Simulation summary

DFT (LDA) run on W [Im-3m], (111) surface, 10.1 Å film finished: surface formation energy = 3.97 J m⁻² [measured: W (Im-3m): mean surface energy 2.9 J/m² (crystal-vapor)]
DFT-PBEsol run on CoPdGe2 [Pmn21], (100) surface, 6.8 Å film finished: work function Φ = 4.59 eV
DFT-PBEsol run on ordered AlSe0.5S0.5, sheet finished: IP = 6.06 eV
DFT-PBE run on Mg2ZnO3 [Immm], (010) surface, 4.3 Å film finished: IP = 5.06 eV
r2SCAN+rVV10 run on Lu3GaO6 [R-3], Pb substituting for Ga (site 2 of 2), 1 in 4 finished: net spin magnetization integrated over the cell = 1 μB, largest on-site spin moment = 0.159 μB
DFT-PBE run on zincblende InSb [F-43m], neutral missing In atom (V_In), 32-atom cell, Sb-rich (remark: doubtful: it includes the strain energy of another functional's geometry) finished: E_form = 1.02 eV
DFT-r2SCAN run on (11-20)-oriented ordered Mg0.75Zn0.25O surface [R-3m], 4.5 Å film finished: surface formation energy = 2.39 J m⁻²
DFT-PBE run on Au2In3Sb [R3m], Zn substituting for In (site 1 of 3), 1 in 12 (remark: doubtful: it includes the strain energy of another functional's geometry) finished: ΔE_sub = 0.16 eV
RPBE run on B2 AlNi [Pm-3m] finished: density of states within about 0.2 eV of the Fermi energy = 0.415 states/eV per atom, average Fermi velocity = 6.973 10⁵ m/s
LDA+SOC run on orthorhombic GeS [Pnma], sheet, 3 layers finished: IP = 5.10 eV [measured: GeS (orthorhombic layered, Pnma): ionisation energy 5.74 eV (XPS)]
DFT-PBEsol run on orthorhombic Cl2Pb, neutral missing Pb atom (V_Pb), 24-atom cell, Cl-rich finished: E_form = 0.54 eV
DFT-PBEsol run on Ge3SiSn2 [P3m1], neutral missing Si atom (V_Si) (next to 4 Sn), 36-atom cell, from the pure elements (remark: doubtful) finished: E_form = 1.08 eV
optB88-vdW run on Ga2NP [R3m], neutral Li in an interstitial position (Li_i), 28-atom cell finished: density of states within about 0.4 eV of the Fermi energy = 0.082 states/eV per atom
DFT-PBEsol run on CsI3 [Pnma], (001) surface, 15.1 Å film finished: IP = 5.94 eV
r2SCAN+D3(BJ) run on (11-20)-oriented rhombohedral Al4C3 surface, 6.7 Å film finished: calculated band gap Eg = 1.70 eV [measured: bulk Al4C3 (R-3m): band gap 3.0 eV (approximate value)]
DFT-PBEsol run on GeNiPtSi [Pmc2_1] finished: electronic DOS g(EF) = 0.267 states/eV per atom
MACE-MPA-0 (machine-learned potential) run on Na3Nb2O9Ta [P-3m1] finished: B0 = 180 GPa
rev-vdW-DF2 run on Bi2PbSe4 [R-3m], sheet, 2 layers finished: IP = 5.75 eV
WC run on (001)-oriented rocksalt LaP surface, 18.1 Å film finished: calculated band gap Eg = 0.00 eV
vdW-DF-C09 run on Au2In3Sn [R-3m], (10-11) surface, 8.0 Å film (remark: doubtful) finished: density of states within about 0.2 eV of the Fermi energy = 0.396 states/eV per atom
DFT-PBEsol run on C2SiZr [P3m1], P on the C site (P_C) (site 6 of 6), 1 in 18 (remark: doubtful: the moment doesn't fit the electron count, so bands are partly filled on this k-mesh) finished: net spin magnetization integrated over the cell = 0.750 μB, largest on-site spin moment = 0.146 μB
DFT-PBE run on B4Ni3Os [Pm] finished: formation energy from the elements = -0.21 eV atom⁻¹
HSE06@PBE run on (11-20)-oriented ordered CdSe0.5Te0.5 surface [R3m], 4.5 Å film finished: calculated Eg (direct) = 2.654 eV
DFT-PBE run on BaCP2 [R-3m] finished: calculated Eg (direct) = 0.672 eV